## Cu2As (space group P4/nmm)
DFT (r2SCAN) results
heat of formation: 0.00 eV per atom

## Hf4CuGe4 (space group C2/m)
DFT (r2SCAN) results
heat of formation: -0.63 eV per atom

## Cu2Sb-type Mn2Sb
DFT (r2SCAN) results
heat of formation: -0.17 eV per atom
lab value: formation enthalpy = -7.8 kcal/mol, or -0.113 eV/atom (298 K)

## TlAg3Ga20S32 (space group I-42m)
hybrid DFT (HSE06) results
heat of formation: -0.73 eV per atom

## ScRh3 (space group Pm-3m)
DFT (r2SCAN) results
heat of formation: -0.65 eV per atom
lab value: formation enthalpy = -207 kJ/mol (give or take 0.015, by direct synthesis calorimetry)

## Ti5Si3B (space group P63/mcm)
DFT (r2SCAN) results
heat of formation: -0.83 eV per atom

## LaC2IO6 (space group C2/c)
r2SCAN+rVV10 results
heat of formation: -1.93 eV per atom

## ScPd5Te (space group P4/mmm)
DFT (r2SCAN) results
heat of formation: -0.64 eV per atom